DFT results

- MnCo₆As₄ (P-6m2): r2SCAN meta-GGA V/N 12.6 Å^3/atom
- Zr₂Mn₃Ir (R-3m): r2SCAN meta-GGA V/N 16.3 Å^3/atom
- BaY₄Si₅O₁₇ (P2₁/m): r2SCAN meta-GGA V/N 13.4 Å^3/atom
- CaZnGa (Imm2): r2SCAN meta-GGA V/N 20.6 Å^3/atom
- monoclinic BaBiO₃ (C2/m): r2SCAN+rVV10 V/N 16.4 Å^3/atom [measured: volume 16.35 Å³/atom (diffraction)]
- Sc₄MgIn₃ (I4/mmm), nonmagnetic calculation: r2SCAN meta-GGA V/N 22.4 Å^3/atom
- ThCr₂Si₂ (I4/mmm): r2SCAN meta-GGA V/N 17.9 Å^3/atom
- Sc3MgN (Pm-3m): r2SCAN meta-GGA V/N 18.4 Å^3/atom
- InSb₄Se₇ (P-3m1): r2SCAN+rVV10 V/N 26.7 Å^3/atom
- Ti5Al2C3 (R-3m): r2SCAN meta-GGA V/N 13.2 Å^3/atom
- ErZrMn₄Si₄ (P4/mmm): r2SCAN meta-GGA V/N 14.9 Å^3/atom
- PrInO₃ perovskite: r2SCAN+rVV10 V/N 13.7 Å^3/atom
- Ca₂Au₃Ga₂ (Cmcm): DFT (PBEsol) V/N 21.0 Å^3/atom
- LiSnP (P6₃mc): r2SCAN+rVV10 V/N 22.1 Å^3/atom
- ScTi₃N₄ (Cmmm): r2SCAN meta-GGA V/N 9.9 Å^3/atom
- BaMnTeO₆ (P312): r2SCAN meta-GGA V/N 14.6 Å^3/atom
- Ca2ZnSi (P21/m): r2SCAN meta-GGA V/N 24.6 Å^3/atom
- Mg₃Zr₅ (Pmm2): r2SCAN meta-GGA V/N 22.9 Å^3/atom
- Lu₃B₅O₁₂ (Pmna): r2SCAN meta-GGA V/N 9.0 Å^3/atom
- Sc₄RhTe (Pnma): r2SCAN+rVV10 V/N 21.3 Å^3/atom
- Bi₄Fe₃ScO₁₂ (C2): r2SCAN meta-GGA V/N 12.7 Å^3/atom
- K2Zn3SnP4 (Cm): r2SCAN+rVV10 V/N 22.6 Å^3/atom
- Ba3SeO6 (C2/m): HSEsol V/N 15.2 Å^3/atom
- RbFeMo₂O₈ (P-3m1): r2SCAN+U V/N 17.6 Å^3/atom